Mo2H (I4_1/amd); PET-MAD-S 1.6 (machine-learned potential); elastic stiffness c44: 51.63 GPa; Poisson's ratio from the Hill-averaged bulk and shear moduli: 0.357; polycrystalline P-wave velocity: 5.536 km/s; speed of sound (shear waves, polycrystal): 2.609 km/s; Debye temperature from elastic wave velocities: 390.7 K
InGe2Sb (I-42d); DFT-r2SCAN (remark: doubtful: two programs disagree under PBEsol); volumetric mass density: 5.438 g/cm3
Bi2GaAu3 (I4/mmm); optB88-vdW; enthalpy of formation: 0.00 eV/atom
Ir2Ni (P-3m1), at the lattice parameters of RuIr2; r2SCAN+rVV10; net magnetic moment μ: 0.27 μB per atom
CoGe2 (Pnnm), at the lattice parameters of IrGe2; HSE12s; density of states within about 0.2 eV of the Fermi energy: 0.174 states/eV per atom; largest atomic spin magnetic moment: 1.467 μB
Al2GaAs2Sb (Imm2); PBEsol+D3(BJ); volume: 24.5 Å^3/atom
AlNaS2 (R-3m), at the lattice parameters of AgAlS2; DFT-r2SCAN; avg. NN distance rNN: 2.390 Å; average distance from the Na site to its 2 nearest neighbors: 2.404 Å
Al5In2As5P2 (R3m); DFT-PBEsol; average electron effective mass: 0.34 m0
Al6InMgBa2 (C222); PET-OMat-S (machine-learned potential); enthalpy of formation: -0.23 eV/atom
TiAl (Fd-3m); vdW-DF2; net magnetic moment μ: 0.51 μB per atom
chalcopyrite InAgTe2, +2.25% [110] uniaxial strain; DFT-PBEsol; volume: 33.2 Å^3/atom [lab value: unstrained InAgTe2 (I-42d): volume 33.02 Å³/atom (diffraction)]
Cd2HgSSe2 (P3m1); DFT-PBEsol; density of states within about 0.2 eV of the Fermi energy: 0.385 states/eV per atom
Pb2FeMnLa (I-4m2); DFT-HSE06 (remark: not the ground state); volume: 25.4 Å^3/atom
YSc5AlN7 (R3m), -3% uniaxial strain along [1-100]; MACE-MPA-0 (machine-learned potential); volume: 11.3 Å^3/atom
RhCaO6Br (P312); DFT (LDA); hole effective mass (harmonic mean over directions): 1.464 m0
Ni4ReSc (F-43m); AM05 (remark: doubtful: it includes the strain energy of another functional's geometry); enthalpy of formation: -0.09 eV/atom
RhTa (P4/mmm); PET-MAD-S 1.6 (machine-learned potential); bulk modulus B: 215 GPa
NbTa2N3 (Ima2); optB88-vdW; density of states within about 0.4 eV of the Fermi energy: 0.129 states/eV per atom
Rb5TlC2O6F2 (Pm); DFT-PBEsol (remark: doubtful: the cell and its end members may not have kept one structure); formation energy referenced to the P63/m phases of Tl3CO3F and Rb3CO3F: -7.462 meV/atom
Zn3HgSTe3 (P3m1), +1.6% (10-10) biaxial strain; GAM; strain energy per atom: 2.373 meV/atom; mean in-plane stress σ∥ (positive = tensile): 0.909 GPa
CuRh2Ti (P4/mmm); DFT-PBEsol; density of states within about 0.2 eV of the Fermi energy: 0.909 states/eV per atom; Fermi velocity averaged over the Fermi surface: 2.735 10⁵ m/s; Hill-averaged shear modulus GH: 97.09 GPa; VRH Young's modulus: 254.9 GPa; elastic stiffness c11: 323.6 GPa; elastic stiffness c12: 162.1 GPa
SnTa3 (Pm-3n); DFT-r2SCAN; volume: 18.6 Å^3/atom [lab value: volume 18.36 Å³/atom (diffraction)]
CrSe2 (Pa-3); r2SCAN+rVV10; enthalpy of formation: -0.61 eV/atom
IrZn3 (I4/mmm), at the lattice parameters of Zn3Al; MS2; calculated energy gap: 0.00 eV
Zn3Fe3Ru2OsTa3 (Imm2); DFT-PBEsol; enthalpy of formation: -0.16 eV/atom
B3N2P (I-4m2), at 6 GPa; PET-MAD-S 1.6 (machine-learned potential) (remark: without LO-TO splitting); ω_max(Γ): 1073 cm⁻¹
RuCs2Br2Cl4 (I4/mmm); r2SCAN+SOC; density of states within about 0.4 eV of the Fermi energy: 0.352 states/eV per atom; largest atomic spin magnetic moment: 1.500 μB; largest absolute orbital contribution to an atom's magnetic moment: 0.315 μB
Ca2Co3Au (R-3m); vdW-DF-C09; net magnetic moment μ: 0.58 μB per atom
In2PdMg6 (P-62m); MACE-MPA-0 (machine-learned potential); volume: 21.6 Å^3/atom
AuV (Pmma); DFT-r2SCAN; lowest zone-center optical phonon frequency (negative if imaginary): 78.38 cm⁻¹
Cs2P2S5O (Imm2); PBEsol+D3(BJ); enthalpy of formation: -1.08 eV/atom
Ni3CoTa2 (R-3m); DFT-PBEsol; density of states within about 0.4 eV of the Fermi energy: 1.188 states/eV per atom; Hill-averaged shear modulus GH: 118.4 GPa; VRH Young's modulus: 307.9 GPa; frequency of the highest optical mode at Γ in the computed cell: 409.1 cm⁻¹; Poisson's ratio from the Hill-averaged bulk and shear moduli: 0.300; polycrystalline P-wave velocity: 5.580 km/s